First-principles data

Crystal & Space group & Functional & Volume per atom [Å3/atom] & measured \\
\hline
Ir1 Nb1 & P4/mmm & PBE0 & 16 & volume 15.67 Å³/atom (diffraction) \\
CeNi2Al3 & P6/mmm & vdW-DF3-opt2 & 16 & - \\
Ba1 Nd2 O10 Ti3 & P21/m & revPBE & 14 & volume 12.99 Å³/atom (diffraction) \\
Fe1 K1 O2 & Pbca & HSE06+D3 & 15 & volume 15.55 Å³/atom (diffraction) \\
K3 Mo10 O30 & C2/m & vdW-DF-cx & 14 & volume 14.08 Å³/atom (diffraction) \\
α-NbO2 & - & r²SCAN+D3 & 12 & volume 11.72 Å³/atom (diffraction) \\
NdTe2 & P4/nmm & PBEsol & 30 & volume 29.30 Å³/atom (diffraction) \\
Ba2 O15 P5 Rb1 & Pc & AM05 & 16 & volume 14.94 Å³/atom (173 K, diffraction) \\
perovskite YTiO3 & Pnma & B3LYP & 12 & volume 11.55 Å³/atom (293 K, diffraction) \\
siderite (FeCO3) & R-3c & PET-OMATPES (a learned potential that was trained on r²SCAN), at its own relaxed structure and not DFT's & 10 & volume 9.76 Å³/atom (diffraction) \\
CaSi2B2O8 & Pnma & r²SCAN0 & 10 & volume 10.45 Å³/atom (298 K, diffraction) \\
Pt5Se4 & P21/c & PBEsol & 18 & volume 18.35 Å³/atom (diffraction) \\
alpha-CsCl & Pm-3m & r2SCAN & 35 & volume 34.84 Å³/atom (diffraction) \\
pyrope (Mg3Al2Si3O12) & - & RPBE & 10 & volume 9.40 Å³/atom (298 K, diffraction) \\
As1 Pr1 & Fm-3m & r2SCAN & 28 & volume 26.96 Å³/atom (diffraction) \\
Ba1 In2 La2 S7 & Pbam & r²SCAN+rVV10 & 24 & - \\